Simulation summary

LaF3 (space group Pnma); r²SCAN, at 300 K with vibrations; V(300 K) from r2SCAN with phonon contributions 14.46 Å^3/atom [observed: LaF3 (P-3c1): volume 13.80 Å³/atom (diffraction)]
Pb2CdS3 (space group P3m1); r²SCAN+rVV10; shallow-donor binding energy in the hydrogenic effective-mass approximation 0.8 meV; orbit radius of a donor electron in the hydrogenic model 129.4 Å; effective static dielectric constant seen by a point charge 74.2
Ti2GeN (space group P63/mmc), (10-10) surface; the study of adsorption in HSE06 (starting from r²SCAN's structures); HSE06 adsorption energy of Cl -1.65 eV
Al2Ga2Zn11HgS16Cl4 (space group P-4), (001) facet; r²SCAN+rVV10; ionization potential (semilocal DFT) 8.30 eV; electron affinity Eea calculated with a semilocal XC functional 6.12 eV
ZnThBaLiSi2 (space group P3m1); DFT (r2SCAN); formation enthalpy -0.48 eV atom⁻¹
Ta2CaO4 (space group Pbcm); hybrid DFT (HSE06); calculated Eg (direct) 2.64 eV; calculated band gap with SOC 2.20 eV
Ag6HgAl6O13 (space group P-1); DFT (r2SCAN); formation enthalpy -2.01 eV atom⁻¹
Zr5Pt2Cu3In3Sn2 (space group C2); r²SCAN+rVV10; mass per unit volume 8.76 g/cm^3; crystal binding energy relative to isolated atoms 5.27 eV atom⁻¹